Calculated properties

Formula	Symmetry	experimental value	Method	V/N [A^3/atom]
La3Ga4	Immm, #71	-	DFT-r2SCAN	26
Cu2CdGeTe2S2	C2, #5	-	DFT-r2SCAN	24
ordered Hg0.25Cd0.75O	Pm-3m, #221	-	DFT-r2SCAN	13
BaHfSe3	P-1, #2	-	r2SCAN+rVV10	28
Sc8PtIn23	P4/mmm	-	DFT-r2SCAN	22
BaGdO2	R-3m, #166	-	BEEF-vdW	18
Mg2TiO4	Ima2	-	DFT-r2SCAN	11
Sc2MoO6	P42/mnm, #136	-	DFT-HSE06	12
Pu8P4HCl8	R3m, #160	-	r2SCAN+rVV10	25
Li2ZrTeO6	R3, #146	volume = 10.69 Å³/atom (diffraction)	DFT-r2SCAN	11
Li18Ta17TcO36	P3m1, #156	-	DFT-r2SCAN	10
Ba16Al31SbO64	P1, #1	-	DFT-r2SCAN	15
Sc4Si2N	Immm, #71	-	DFT-r2SCAN	17
Sr6Ga7O16	I-43d, #220	-	DFT-r2SCAN	17
NbF4	I4/mmm, #139	-	r2SCAN+rVV10	13
La3SbSe6	Cmc21, #36	-	r2SCAN+rVV10	30
Mn6Zn2CN	P4/mmm, #123	-	DFT-r2SCAN	13
pyroxene NaGe2VO6	-	volume = 11.60 Å³/atom (diffraction)	r2SCAN+U	12
LiGe3AsTe5	R3m	-	HSE06+D3	25
CaRhGa6	P4/mmm, #123	-	DFT-r2SCAN	18
Ta2NiSe7	C2/m, #12	-	r2SCAN+rVV10	22
Ag2HgSnTe2Se2	P1, #1	-	r2SCAN+rVV10	30
HgAl2S4	Fd-3m	HgAl2S4 (I-4): volume = 22.07 Å³/atom (diffraction)	DFT-r2SCAN	20
Ba8ZrTi7O24	I4mm, #107	-	DFT-r2SCAN	13
Li3NdP2	P-3m1, #164	-	DFT-HSE06	17
YCoGa	Pnma, #62	-	DFT-PBEsol	17
Pb2SnO6	C2/c, #15	-	DFT-r2SCAN	13
CaMg15W8O40	Cm, #8	-	r2SCANh	12
wurtzite-stannite Cu2ZnSiSe4	-	-	r2SCAN+rVV10	21
Ba4Fe4O11	Amm2, #38	-	DFT-r2SCAN	14
ZrCoGa	P-62m	-	r2SCAN+rVV10	15
Y4SbS2	Cmcm, #63	-	DFT-r2SCAN	25